Crystal & Space group & Case & Method & Remark & Result & expt. \\
\hline
BaMg(TeO$_{3}$)$_{2}$ & R$\bar{3}$ & - & DFT-r2SCAN & - & enthalpy of formation -1.7 eV/atom & - \\
Se11S & C2 & - & r2SCAN+rVV10 & - & a-axis lattice thermal conductivity at room temperature (r2SCAN, phonon BTE) 0.70 W m-1 K-1; lattice contribution to the thermal conductivity along b at room temperature (Boltzmann transport, r2SCAN meta-GGA) 0.79 W m-1 K-1; lattice thermal conductivity along the c axis at room temperature (BTE, r2SCAN) 2.89 W m-1 K-1; Λ at κ$_{cum}$/κ$_{L}$ = 0.5 (r2SCAN phonon BTE, 300 K) 11.5 nm; average LTC at room temperature excluding isotope scattering, from r2SCAN Boltzmann transport calculations 1.47 W m-1 K-1; four-phonon (4ph) share of scattering among the phonons responsible for heat transport at room temperature from the Peierls–Boltzmann equation in r2SCAN 10.0 % & - \\
barium silver arsenide Ba$_{2}$AgAs & Fm$\bar{3}$m & - & r2SCAN+rVV10 & - & net magnetization 0.0 μB per atom & - \\
silicon carbide (SiC) & Pbca & - & a fit to the RPA's screening (on r2SCAN's bands) & - & range-separation parameter 1.42 Å⁻¹ & - \\
potassium germanide K$_{3}$Ge & P1 & - & DFT-r2SCAN & - & net magnetization 0.0 μB per atom & - \\
cadmium manganese vanadium oxide CdMnVO$_{5}$ & Pbam & - & DFT-r2SCAN & - & volume 11 Å3/atom & - \\
Co4Sn3Sb6S3 & R-3 & (02-21) surface, no spin & DFT-r2SCAN & - & surface energy γ 0.9 J m⁻² & - \\
calcium cobalt titanium oxide CaCo$_{3}$Ti$_{4}$O$_{12}$ & Im$\bar{3}$ & - & r2SCAN+U & - & lowest zone-centre optical mode frequency -52 cm-1 & - \\
calcium yttrium oxide CaY$_{2}$O$_{4}$ & Fd$\bar{3}$m & - & DFT-r2SCAN & - & ε$_{∞}$ (r2SCAN) 3.47 & - \\
NaGa3N3H & R3m & - & DFT-HSE06 & - & calculated min. direct gap 0.91 eV; density 4.87 g/cm3; energy relative to competing phases 30 meV per atom & - \\
Pb3O4 & Pbam & - & DFT-r2SCAN & - & density 9.55 g/cm3; energy relative to competing phases 35 meV per atom; cohesive energy per atom 3.96 eV/atom & Pb3O4 (minium, P42/mbc): density 8.924 g/cm³ (X-ray density); Pb3O4 (tetragonal, P42/mbc): cohesive energy 3.3927 eV per atom (0 K) \\
copper magnesium oxide CuMg$_{5}$O$_{6}$ & Pmma & temperature: 300 & Boltzmann equation in the hybrid HSE06 & without scattering by spins & average lattice thermal conductivity at room temperature (HSE06) 21.7 W m-1 K-1; HSE06 Boltzmann-transport lattice thermal conductivity κ$_{l}$ along the poorest-conducting direction at room temperature 17.58 W m-1 K-1; ratio of maximum to minimum directional lattice thermal conductivity at room temperature from the Boltzmann transport equation with HSE06 1.37 & - \\
In18O19 & Imm2 & (013) surface & DFT-r2SCAN & - & surface energy γ 0.7 J m⁻² & - \\
Cu$_{2}$BeGeS$_{4}$ & I$\bar{4}$2m & - & r2SCAN's bands fitted to HSE06's (with spin-orbit coupling) & - & band-gap energy of the bands employed, from HSE06 with spin-orbit coupling (SOC) 1.53 eV & - \\
U-V-Mo-Tc compound U$_{8}$VMo$_{2}$Tc & Pmmm & - & DFT (LDA) & - & calculated band gap 0.0 eV & - \\
lithium indium sulfide LiIn$_{2}$S$_{4}$ & Fd$\bar{3}$m & - & DFT-r2SCAN & - & rigidity modulus 14 GPa; Young's modulus 39 GPa & - \\
KAcS2 & P63/mmc & - & DFT-HSE06 & - & calculated band gap 3.7 eV & - \\
Cr$_{8}$AlSi$_{3}$B$_{8}$ & Immm & - & DFT-PBEsol & - & density 5.77 g/cm3; energy relative to competing phases 19 meV per atom; electronic density of states at the Fermi level N(E$_{F}$) 0.31 per eV per atom & - \\
potassium copper selenide K$_{2}$Cu$_{3}$Se$_{3}$ & P4/nmm & - & r2SCAN+rVV10 & - & smallest principal plasma frequency ħω_p 0.43 eV; principal plasma energy ratio ħω_p,mid/ħω_p,max 1; flat-surface solar absorptance 75 %; luminous transmittance in daylight (10 nm film) 78 %; LSPR quality factor −ε′/ε″ (λ = 633 nm) 0.00; power reflection coefficient at 633 nm 18 % & - \\
ordered Sn$_{0.125}$Ge$_{0.25}$Si$_{0.625}$ & R$\bar{3}$m & temperature: 300 & Boltzmann equation in the hybrid HSE06 & k-mesh untested & lattice thermal conductivity anisotropy κ$_{max}$/κ$_{min}$ at room temperature (HSE06) 2.6 & - \\
Be$_{2}$In$_{2}$Si$_{2}$O$_{7}$ & Pc & - & r2SCAN with independent particles and HSE06's gap & - & V-number 9.2; difference in optical absorption threshold between polarizations 0.08 eV; high-frequency dielectric constant ε$_{∞}$ in the independent-particle approximation 3.77; photovoltaic efficiency limit for an absorber thickness of 500 nm 1.5 %; abs. coeff. (589 nm) 0.00 per μm & - \\
Li7Nb5Ag4Cd2Sn2 & P4/mmm & - & a learned potential, harmonic, on a structure that the potential relaxed and DFT didn't & - & lowest zone-center optical phonon frequency (MLIP, imaginary shown as negative) 23 cm-1; ω$_{max}$(Γ) (MLIP, no LO-TO splitting) 372 cm-1; lowest cell-doubling zone-boundary phonon frequency (MLIP, imaginary modes shown as negative) -28 cm-1; largest imaginary phonon frequency from a machine-learning potential (given as negative, 0 if none) -28 cm-1; maximum phonon frequency (machine-learning potential) 387 cm-1 & - \\
zinc beryllium oxide Zn$_{4}$BeO$_{5}$ & Imm2 & - & DFT-r2SCAN & - & volume 11 Å3/atom & - \\
W-Mo compound WMo$_{6}$ & R$\bar{3}$m & - & r2SCAN+D4 & - & rigidity modulus 135 GPa; Young's modulus 350 GPa & - \\
thallium indium gallium telluride Tl$_{2}$In$_{2}$Ga$_{2}$Te$_{9}$ & P$\bar{4}$ & temperature: 600, bands: hse06, carriers: electrons, doping: 19 & AMSET without the carriers' screening of phonons (r2SCAN's bands fitted to HSE06's, with spin-orbit coupling) & - & μ$_{e}$ (AMSET, 600 K) 35 cm² V⁻¹ s⁻¹; electron drift mobility along the second-best axis at T = 600 K from AMSET 32 cm² V⁻¹ s⁻¹; fraction of electron scattering due to polar phonons in the pure crystal at 600 K 98 %; Fröhlich scattering rate for electrons in the pristine material at 600 K 165.2 per ps; μ$_{n}$ from AMSET at 600 K and 10¹⁹ electrons/cm³ 32 cm² V⁻¹ s⁻¹; electron conductivity σ$_{n}$ at 600 K (10¹⁹ electrons/cm³, AMSET) 51 S/cm & - \\
copper tantalum oxide Cu$_{3}$TaO$_{4}$ & Cmmm & - & DFT-r2SCAN & - & enthalpy of formation -1.5 eV/atom & - \\
magnesium beryllium palladium telluride MgBe$_{5}$Pd$_{2}$Te$_{8}$ & P$\bar{4}$m2 & - & DFT-HSE06 & - & calculated band gap 1.0 eV & - \\
thallium radium oxide TlRaO$_{3}$ & Pm$\bar{3}$m & - & DFT-r2SCAN & - & calculated band gap 0.0 eV & - \\
(310)-oriented ordered Hf$_{0.5}$Ti$_{0.5}$Nb surface & F$\bar{4}$3m & - & DFT-r2SCAN & - & work function Φ 3.6 eV & - \\
barium hexaboride (BaB$_{6}$) & Pm$\bar{3}$m & - & DFT-r2SCAN & - & volume 11 Å3/atom & volume 11.11 Å³/atom (diffraction) \\
silicon ditelluride (SiTe$_{2}$) & I$\bar{4}$2d & temperature: 900, bands: hse06, carriers: electrons, doping: 19 & strained cells' stresses (r2SCAN) & - & AMSET input longitudinal modulus 33 GPa & - \\
osmium disilicide (OsSi$_{2}$) & Cmce & temperature: 900, bands: hse06, carriers: electrons, doping: 19 & strained cells' stresses (r2SCAN) & - & AMSET input longitudinal modulus 401 GPa & - \\